tetragonal GeO2, biaxially strained by -1.5% in the (110) plane
functional: r²SCAN
volume: 9.1 Å³ per atom
observed: unstrained GeO2 (P42/mnm): volume 9.26 Å³/atom (diffraction)

rhombohedral Zn2Si in No. 166
functional: HISS
volume: 16.4 Å³ per atom

rhombohedral RbSnP in No. 160
functional: PBEsol on HSE06 bands+SOC
electron mobility at 300 K (mean over directions): 756.5 cm²/(V s)
electron mobility at 300 K (in the basal plane): 853.2 cm²/(V s)
electron mobility at 300 K (along c): 563.3 cm²/(V s)
hole mobility at 300 K (mean over directions): 66.09 cm²/(V s)
hole mobility at 300 K (in the basal plane): 21.26 cm²/(V s)
hole mobility at 300 K (along c): 155.7 cm²/(V s)

tetragonal Ta3Mo in No. 123
functional: r²SCAN
volume: 17.3 Å³ per atom

trigonal K2SnH6 in No. 164
functional: r²SCAN
mean electron effective mass: 0.40 electron masses

Rh5Cd in P4/mmm
functional: r²SCAN
lattice constant a: 2.737 Å
lattice constant c: 11.65 Å
density: 11.93 g/cm³
mean distance to the nearest neighbour: 2.672 Å
shortest distance from Rh to its first shell of neighbours: 2.649 Å
longest distance from Rh to its first shell of neighbours: 2.877 Å

tetragonal MgIrGa in No. 107, (001) plane strained biaxially by +2%, remaining dimensions unchanged
functional: PBEsol
lowest optical phonon at the zone centre (negative if imaginary): 152.8 cm⁻¹

ZrTa2MoB4 in Pmm2
functional: HSE06
density of states within about 0.2 eV of the Fermi level: 0.189 states/eV per atom

ScTaIr2 in Pm
functional: r²SCAN
density: 15.42 g/cm³
mean distance to the nearest neighbour: 2.685 Å
lattice constant a: 2.968 Å
lattice constant b: 4.585 Å
lattice constant c: 4.847 Å
β of the conventional cell: 94.85 °

Zr3NbAg2 in P4/mmm
functional: LDA
remark: doubtful: it includes the strain energy of another functional's geometry
formation energy: -0.05 eV per atom

Rb2PBr5 in I4mm
functional: PBEsol
elastic constant C33: 18.23 GPa
elastic constant C44: 8.23 GPa
Poisson's ratio (Hill average): 0.260
longitudinal speed of sound in a polycrystal: 2.371 km/s
transverse speed of sound in a polycrystal: 1.350 km/s
elastic Debye temperature: 137.3 K

Sc2O3 in R-3, on the lattice of In2O3
functional: PBEsol
static dielectric constant: 33.9
observed: unstrained Sc2O3 (Ia-3): static permittivity 14

trigonal NaLiV2S4 in No. 164
functional: PET-OMAD-S (machine-learned potential)
elastic constant C44: 46.55 GPa
Poisson's ratio (Hill average): 0.234
longitudinal speed of sound in a polycrystal: 6.536 km/s
transverse speed of sound in a polycrystal: 3.852 km/s
elastic Debye temperature: 515.9 K

MgGeAs2 in Pna21
functional: r²SCAN
lowest optical phonon at the zone centre (negative if imaginary): 57.70 cm⁻¹

hexagonal Ta6Ge2P in No. 189
functional: r²SCAN
density: 14.28 g/cm³
mean distance to the nearest neighbour: 2.612 Å
lattice constant a: 7.109 Å
lattice constant c: 3.353 Å
mean distance from the Ta site to its first shell of neighbours: 2.893 Å

WSTe in P-3m1
functional: r2SCAN+rVV10+SOC
computed band gap: 0.00 eV

cubic KAuTe in No. 216
functional: mBEEF
volume: 29.8 Å³ per atom
observed: KAuTe (P63/mmc): volume 30.36 Å³/atom (diffraction)

tetragonal Au5InSb in No. 123
functional: PBEsol
resistivity at 300 K: 18.4 μΩ cm

tetragonal NbZn6Sn in No. 123
functional: rMS-RPBEl
computed band gap: 0.00 eV

tetragonal MgTaAu2 in No. 139
functional: vdW-DF-cx
volume: 17.4 Å³ per atom

beta-tin Ge
functional: PET-OMat-S (machine-learned potential)
volume: 19.3 Å³ per atom
observed: Ge (Fd-3m): volume 22.64 Å³/atom (298 K, diffraction)

Ba2ZnWO6 in Fm-3m
functional: PBEsol
remark: doubtful: two programs disagree under PBEsol
static dielectric constant: 33.1
observed: static permittivity 29.1 (ceramic, at 6.8 GHz, sintered at 1330 C)

tetragonal TiRh2Al3 in No. 123
functional: MS-PBEl
density of states within about 0.2 eV of the Fermi level: 0.400 states/eV per atom

monoclinic In2Al2N3As in No. 6
functional: r²SCAN
remark: without LO-TO splitting
highest zone-center phonon frequency: 635 cm⁻¹